F (space group R$\bar{3}$m), at 4 GPa by LDA (remark: doubtful) => hole eff. mass (directional harmonic avg.) 3.018 m_0
RuO$_{4}$ (space group C2/c), +2% biaxial strain in the (001) plane, other dimensions held by BEEF-vdW (remark: doubtful) => hole eff. mass (directional harmonic avg.) 5.856 m_0
C$_{6}$N$_{6}$Te$_{3}$ (space group P2$_{1}$/m) by rVV10 => hole eff. mass (directional harmonic avg.) 0.553 m_0
ZnGa$_{2}$Se$_{4}$ (space group Fd$\bar{3}$m) by SCAN => hole eff. mass (directional harmonic avg.) 0.567 m_0
TiS3 (space group P21/m), +1.5% shear strain between [010] and [001] by r²SCAN+D3(BJ) (remark: doubtful) => hole eff. mass (directional harmonic avg.) 0.699 m_0 [experimental value: unstrained TiS3 (P21/m): hole mass 0.95 m_e (along b, nano-ARPES)]
CsNa2TaSe3O (space group Cm), at 1 GPa by LDA => hole eff. mass (directional harmonic avg.) 1.043 m_0
alpha-AgGaO2 (space group R-3m) by MVS (remark: doubtful) => hole eff. mass (directional harmonic avg.) 0.762 m_0
MgCdZn$_{4}$O$_{6}$ (space group P3) by vdW-DF-C09 => hole eff. mass (directional harmonic avg.) 0.542 m_0
Sr$_{4}$SnS$_{5}$ (space group I4/m) by r²SCAN => hole eff. mass (directional harmonic avg.) 0.381 m_0
LiVRhTl (space group F-43m) by sX-LDA (remark: doubtful) => hole eff. mass (directional harmonic avg.) 0.491 m_0
CsAuSe$_{2}$ (space group P4/mbm), at 1 GPa by r²SCAN => hole eff. mass (directional harmonic avg.) 1.012 m_0
K2NiF4-type Ca2GeO4 (space group I4/mmm) by TASK => hole eff. mass (directional harmonic avg.) 1.362 m_0, median of the energy distribution of optical transitions 11.54 eV
SOI2 (space group P21/m), on the lattice of SOBr2 by PBEsol+D3 (remark: doubtful) => hole eff. mass (directional harmonic avg.) 0.727 m_0
Mg$_{2}$NbN$_{3}$ (space group Cmce) by GGA-PBEsol => hole eff. mass (directional harmonic avg.) 1.624 m_0
PdGeS$_{2}$Se (space group C2/m), -0.75% biaxial strain in the (010) plane by rev-vdW-DF2 => hole eff. mass (directional harmonic avg.) 1.301 m_0, strain-induced change in total energy 0.453 meV per atom, ⟨σ$_{∥}$⟩ (tension positive) -0.328 GPa
KLiSn4I10 (space group I422) by GGA-PBEsol => hole eff. mass (directional harmonic avg.) 1.061 m_0
C$_{3}$H$_{5}$AuClN (space group P2$_{1}$/m), at 4 GPa by r²SCAN+D3(BJ) => hole eff. mass (directional harmonic avg.) 1.953 m_0
C$_{7}$Br$_{9}$N (space group Fdd2) by MS1 (remark: doubtful) => hole eff. mass (directional harmonic avg.) 6.211 m_0
C$_{22}$H$_{12}$S$_{4}$ (space group P$\bar{1}$), at 2 GPa by r²SCAN+D3(BJ) (remark: doubtful: the cell isn't fully relaxed) => hole eff. mass (directional harmonic avg.) 3.560 m_0
Cu2Bi2ZrO4Se2 (space group I4/mmm) by HLE17 => hole eff. mass (directional harmonic avg.) 0.902 m_0
NaTaO$_{3}$ (space group Pnma), at 3 GPa by SG4 => hole eff. mass (directional harmonic avg.) 2.088 m_0
InGaAl3Sb5 (indium gallium aluminum antimonide) (space group Cm), (001) biaxial strain, ε = +0.8% by r²SCAN+rVV10 => hole eff. mass (directional harmonic avg.) 0.148 m_0
Nb2MoO8 (space group Cmm2), on the lattice of V2MoO8 by GGA-PBEsol => hole eff. mass (directional harmonic avg.) 2.129 m_0, median of the energy distribution of optical transitions 5.886 eV
Bi$_{2}$Sb$_{4}$O$_{8}$BrCl (space group I4/mmm), on the lattice of In2Sb4O8BrCl by rSCAN => hole eff. mass (directional harmonic avg.) 0.623 m_0